Calculated properties

Compound; Symmetry; Case; Method; Remark; Result; experimental value
Cu3Al4; C2/m, No. 12; cadmium dopant on an aluminum site (next to 5 Al and 7 Cu), 1 of 20 replaced; r²SCAN; doubtful: it includes the strain energy of another functional's geometry; ΔE_sub 0.70 eV; -
6R-PbI2; R-3m; sheet, 2 layers; HSE06@PBE; -; computed electronic band gap 3.09 eV; PbI2 (P63mc): optical gap 2.58 eV (nanostructure, 3 layers, 3 nm, 4 K, exciton photoluminescence peak wavelength)
Ge5Si3C4; Pm; -; GFN1-xTB (tight binding); -; bulk modulus K 109 GPa; -
RhCo; P-6m2, No. 187; neutral cobalt vacancy defect, +2% biaxial strain in the (0001) plane, 36-atom supercell; GGA-PBEsol; -; "average nearest-neighbor outward relaxation at the defect site 0.004 Å; maximum host-atom displacement 0.064 Å"; -